compound, space group, system, theory, result, observed
β-PbO, Pbcm, -, HSE06+D3, lattice parameter a 6.047 Å; cell length b 5.649 Å; unit-cell parameter c 4.702 Å; ρ_calc 9.229 g/cm^3; average nearest-neighbour interatomic distance 2.220 Å; mean separation ⟨d⟩ between lead and its 4 closest neighbors 2.348 Å, "a = 5.893, b = 5.49, c = 4.753 Å (orthorhombic beta, powder, 295 K, Pbcm setting, neutron diffraction, on the paper's own axes), density = 9.641 g/cm³ (massicot, 300 K, X-ray cell volume)"
NaC2O2, "P2_1/c, #14", -, r²SCAN, lattice parameter a 3.475 Å; cell length b 6.790 Å; unit-cell parameter c 10.27 Å, "a = 3.493, b = 6.815, c = 10.352 Å (295 K, X-ray powder diffraction, on the paper's own axes)"
Ni-Cu-Al compound NiCu2Al2, "Cm, #8", -, r²SCAN, lattice parameter a 8.232 Å; cell length b 3.506 Å; unit-cell parameter c 5.873 Å; ρ_calc 6.519 g/cm^3; average nearest-neighbour interatomic distance 2.494 Å; conventional-cell β 133.9 deg, -
Nb-Ru-Co-Ag compound NbRuCoAg, "Pmmm, #47", "Pt_Ru center, doped with 25% platinum", GGA-PBEsol, lattice parameter a 3.586 Å; cell length b 3.926 Å; unit-cell parameter c 4.034 Å; mean dopant–neighbour distance over the 12 closest atoms 2.755 Å; lattice volume change on a per-atom basis 0.687 %, -